First-principles data

Q: What does GGA-PBE give for ScCu2 (I4/mmm) (at 10 GPa)?
A: The calculated band gap is 0.0 eV.

Q: What does SevenNet-0 (machine-learned potential) give for NbBGe2 (R3m) (at 10 GPa)?
A: The volume is 14 Å³/atom.

Q: What does Stillinger-Weber (force field) give for CdZn3SSe3 (R3m) (+2% uniaxial strain along [1-100])?
A: The volume is 23 Å³/atom.

Task: estimate the GGA-PBEsol result for a sheet of BiInBr6 (+1.2% biaxial strain in its plane).
Answer: ionization potential 7.1 eV

Task: estimate the GGA-PBEsol result for MgZnO2 (R-3m) (-4.5% biaxial strain in the (0001) plane) (remark: without LO-TO splitting).
Answer: highest zone-center phonon 579 cm-1

Task: estimate the r²SCAN result for ScGaO3 (R32) (remark: doubtful).
Answer: hole mass (harmonic mean over directions) 1.429 m_e

Task: estimate the r²SCAN result for Nb2S5 (I4/mmm) (at 2 GPa).
Answer: density of states within about 0.2 eV of the Fermi level 0.403 states/eV per atom

Task: estimate the r²SCAN result for Ca2CoReO6 (P21/c).
Answer: largest spin moment on one atom 2.520 μB

Q: What does GGA-PBEsol give for La4FeCuO8 (Cmmm)?
A: The magnetic moment is 0.2 μB/atom.

Q: What does r²SCAN give for ZnS (P63mc) (+0.8% biaxial strain in the (0001) plane)?
A: The calculated band gap is 2.6 eV.
In experiments on unstrained ZnS (β (cubic)), the band gap is 3.6 eV (direct).

Task: estimate the GGA-PBE result for a sheet of HfZrSe4 (-2.4% uniaxial strain in its plane, at right angles to a shortest lattice vector).
Answer: ionization potential 5.3 eV

Task: estimate the LDA result for alpha-cristobalite germanium dioxide (P4_12_12) (-1.2% biaxial strain in the (001) plane).
Answer: volume 13 Å³/atom
Measurements on unstrained GeO2 (P42/mnm) find a volume of 9.22 Å³/atom (diffraction).

Q: What does GGA-PBEsol give for NbMoN2 (P-3m1) (+1% biaxial strain in the (11-20) plane)?
A: The strain normal to the (11-20) plane is -0.731 %.

Task: estimate the PET-MAD-S 1.6 (machine-learned potential) result for Ta2W2MoN5 (P3m1).
Answer: volume 10 Å³/atom

Task: estimate the rev-vdW-DF2 result for WMoSe3Te (P3m1) (-1.5% uniaxial strain along [1-100]).
Answer: calculated band gap 0.4 eV

Task: estimate the GGA-PBEsol result for lithium zinc phosphate (LiZnPO4) (I-4) (-1% uniaxial strain along [001]).
Answer: lattice constant a 4.746 Å, lattice constant c 7.346 Å, density 3.357 g/cm³, mean distance to the nearest neighbour 1.672 Å, shortest distance from Li to its first shell of neighbours 1.987 Å and longest distance from Li to its first shell of neighbours 1.987 Å

Task: estimate the PET-OMat-S (machine-learned potential) result for PtNi3GeSi3 (Pm).
Answer: shear modulus (Hill average) 62.64 GPa and Young's modulus (Hill average) 165.7 GPa

Task: estimate the GGA-PBE result for SnBi2S2Te2 (I-4m2).
Answer: formation energy -0.1 eV/atom

Q: What does PET-OMat-S (machine-learned potential) give for CuTiO2 (R-3m) (+1.5% biaxial strain in the (0001) plane)?
A: The energy relative to the unstrained cell is 2.580 meV/atom and the mean in-plane stress, positive in tension is 2.342 GPa.

Q: What does LDA give for ZrPCl (P3m1) (+0.8% biaxial strain in the (0001) plane)?
A: The volume is 22 Å³/atom.

Q: What does GGA-PBE give for RuCo2Si6 (P-3m1)?
A: The formation energy is -0.4 eV/atom.

Q: What does r²SCAN give for bismuth oxide (Bi2O3) (P-3m1) (remark: doubtful)?
A: The energy relative to the P21/c structure is 95.20 meV/atom.

Q: What does PBE+U give for RbZnFeF6 (Imma)?
A: The magnetic moment is 0.0 μB/atom.

Q: What does GGA-PBE give for TiO2 (Fm-3m) (on the lattice of ZrO2)?
A: The lowest optical phonon at the zone centre (negative if imaginary) is -263.6 cm⁻¹, the mean electronic relative permittivity is 11.21, the long-wavelength refractive index (mean over directions) is 3.349 and the birefringence (extraordinary less ordinary index) is 0.000.
Measurements on unstrained TiO2 (anatase, I41/amd) find a refractive index of 2.55 (visible). Measurements on unstrained TiO2 (rutile, P42/mnm) find an electronic permittivity of 7.37 (weighted mean over directions) and a size of the birefringence of 0.279 (single crystal, at 650 nm).